Computed values

RuCrP2 in Pmc21 by r²SCAN -> atomic volume 12.7 A^3/atom
FePd6Sb in P4/mmm, +1.5% biaxial strain in the (001) plane by SevenNet-0 (machine-learned potential) -> atomic volume 15.8 A^3/atom
CaTe in Pm-3m, at 1.5 GPa by MS-B86bl -> atomic volume 29.8 A^3/atom; vs measured: CaTe (Fm-3m) at ambient pressure: volume 31.93 Å³/atom (diffraction)
La2MnZnAs2Se2 in P-4m2 by PBEsol (remark: not the ground state) -> atomic volume 21.2 A^3/atom
Ti7As in I4/mmm by PBEsol -> atomic volume 16.0 A^3/atom
YSc3O6 in R-3 by HSE06 -> atomic volume 13.2 A^3/atom
Sc2Ag in I4/mmm by PET-OMat-S (machine-learned potential) -> atomic volume 22.0 A^3/atom
tetragonal scheelite BiVO4, -3% uniaxial strain along [001] by r²SCAN -> atomic volume 12.6 A^3/atom; vs measured: unstrained BiVO4 (Pbcn): volume 13.46 Å³/atom (diffraction)